Formula & Symmetry & System & Functional & Remark & Result & expt. \\
\hline
vacancy-ordered double perovskite potassium hexachlorotitanate & #225 & -1.6% [110] uniaxial strain & PET-OMAD-S (machine-learned potential) & - & volume per atom 25 Å³/atom & unstrained K2TiCl6 (Fm-3m): volume 26.08 Å³/atom (diffraction) \\
Sn$_{2}$LaKO$_{6}$ & No. 123 & (001) biaxial strain, ε = +1.5% & DFT-PBE & - & cell parameter a 4.159 Å; c 8.196 Å; density ρ 5.990 g/cm^3; mean nearest-neighbour (NN) spacing 2.223 Å; shortest Sn–neighbor distance in the first coordination shell 2.028 Å; first-shell Sn bond distance (max.) 2.102 Å & - \\
TaSbS$_{5}$ & No. 107 & - & DFT-PBEsol & - & near-Fermi-level density of states (DOS, window half-width ≈ 0.2 eV) 0.447 states/eV per atom & - \\
NaH2N & I-4 & - & DFT-PBEsol & - & volume per atom 12 Å³/atom & NaH2N (Fddd): volume 11.79 Å³/atom (diffraction) \\
Al$_{3}$Rh & No. 221 & - & DFT (LDA) & - & single-crystal elastic constant C44 53.33 GPa; ν$_{VRH}$ 0.345; polycrystalline P-wave velocity 6.421 km s⁻¹; transverse wave speed c$_{T}$ in a polycrystalline solid 3.122 km s⁻¹; elastic Debye temperature θ$_{D}$ 434.1 K & - \\
Hf$_{3}$W$_{4}$Si$_{5}$ & No. 8 & - & DFT-PBE & - & near-Fermi-level density of states (DOS, window half-width ≈ 0.4 eV) 0.503 states/eV per atom & - \\
BaPbSn2Se6 & P4/mmm & - & PET-OMat-S (machine-learned potential) & - & volume per atom 30 Å³/atom & - \\
TiSiN$_{2}$O & No. 9 & - & B3LYP & - & theoretical E$_{gap}$ 4.1 eV & - \\
anti-K2NiF4-type Ca$_{4}$Sb$_{2}$O & - & (001) biaxial strain, ε = +1.6% & PBE+D3(BJ) & - & hole conductivity effective mass (directional harmonic mean) 0.303 m0; E(ε) − E(0) 4.628 meV atom⁻¹; average in-plane stress (tensile positive) 1.779 GPa & - \\
PtSnS$_{4}$ & No. 12 & at the lattice parameters of SnPtSe$_{4}$ & HSEsol & - & theoretical E$_{gap}$ 1.2 eV & - \\
CdZnS2 & P3m1 & - & DFT-PBEsol & - & density ρ 4.570 g/cm^3; mean nearest-neighbour (NN) spacing 2.391 Å; cell parameter a 3.940 Å; c 13.08 Å; average S-site bond length (4 nearest neighbors) 2.429 Å & - \\
TaHf$_{2}$ZrSi$_{8}$ & No. 21 & - & DFT-r2SCAN & - & density ρ 7.535 g/cm^3; mean nearest-neighbour (NN) spacing 2.606 Å; cell parameter a 4.999 Å; b-axis length 8.797 Å; c 8.557 Å; average Hf-site bond length (14 nearest neighbors) 2.935 Å & - \\
LiCsH$_{4}$SO$_{5}$ & No. 8 & ε$_{biax}$ = +3% in the (001) plane, all other strains zero & DFT-PBE & - & lowest Γ-point phonon frequency excluding acoustic modes (imaginary reported as negative) 32.17 cm-1; average ε$_{∞}$ 2.356; polarization-averaged long-wavelength refractive index 1.535 & - \\
TiWMoHfO$_{8}$ & No. 47 & (100) biaxial strain, ε = -2% & DFT-PBE & - & average in-plane stress (tensile positive) -4.245 GPa & - \\
BN & - & sheet, -1.2% uniaxial strain along the shortest lattice vector & DFT-r2SCAN & - & lowest Γ-point phonon frequency excluding acoustic modes (imaginary reported as negative) 826.5 cm-1 & - \\
Gd$_{3}$LiGeS$_{7}$ & No. 173 & - & PBE+U & - & volume per atom 21 Å³/atom & - \\
Zn$_{4}$MnS$_{5}$ & No. 156 & - & PBE0 & - & maximum local spin moment 4.484 μ_B & - \\
SnTiS$_{4}$ & No. 156 & under an applied pressure of 1 GPa & DFT-HSE06 & - & theoretical direct band gap 1.330 eV & - \\
Mg3HgS4 & P3m1 & - & HSE06@PBE & - & theoretical direct band gap 2.275 eV & - \\
Ti3AlC & Pm-3m & - & WC & - & near-Fermi-level density of states (DOS, window half-width ≈ 0.2 eV) 0.588 states/eV per atom & - \\
β-GaN & - & (110) biaxial strain, ε = +3% & rev-vdW-DF2 & - & hole conductivity effective mass (directional harmonic mean) 0.256 m0; E(ε) − E(0) 24.09 meV atom⁻¹; average in-plane stress (tensile positive) 10.43 GPa & unstrained GaN (hexagonal, P63mc): hole mass 0.8 m_e (300 K) \\
GeSi5 & I-4m2 & -2.25% biaxial strain in the (001) plane & GW (G0W0@PBE) & - & theoretical E$_{gap}$ 0.8 eV & - \\
KLi7O4 & P-43m & - & PBE+D3(BJ) & - & enthalpy of formation -1.6 eV atom⁻¹ & - \\
InAlO3 & P63/mmc & - & DFT-PBEsol & - & theoretical E$_{gap}$ 2.3 eV & - \\
SnPbTl$_{2}$ICl$_{5}$ & No. 47 & - & DFT-PBE & - & hole conductivity effective mass (directional harmonic mean) 0.143 m0 & - \\
Zn$_{5}$MgO$_{6}$ & No. 8 & (001) biaxial strain, ε = -1.6% & HSE06@PBE & - & theoretical direct band gap 2.820 eV & - \\
CrF$_{2}$ & No. 14 & uniaxially strained by +2.25% along [100] & PBEsol+U & - & hole conductivity effective mass (directional harmonic mean) 3.383 m0; maximum local spin moment 3.860 μ_B & unstrained CrF2 (distorted rutile, P21/c): ordered moment 3.96 μB (for Cr) \\
Ta2NbN3 & Cm & +2% biaxial strain in the (001) plane & DFT-PBE & - & E(ε) − E(0) 18.20 meV atom⁻¹; average in-plane stress (tensile positive) 12.67 GPa & - \\
B2 MgAg & Pm-3m & +1.5% biaxial strain in the (111) plane & SevenNet-0 (machine-learned potential) & - & E(ε) − E(0) 2.564 meV atom⁻¹; average in-plane stress (tensile positive) 1.440 GPa & - \\
VCdAsO$_{6}$ & No. 2 & - & DFT (LDA) & - & enthalpy of formation -1.9 eV atom⁻¹ & - \\
hexagonal diamond Si & - & - & DFT-PBE & - & single-crystal elastic constant C33 206.1 GPa; single-crystal elastic constant C44 48.97 GPa & - \\
AlGdO$_{3}$ & No. 156 & - & rigid-ion Morse (force field) & doubtful: it relaxed to a cell whose proportions differ from the given one's by over 8% & lowest Γ-point phonon frequency excluding acoustic modes (imaginary reported as negative) 142.6 cm-1 & - \\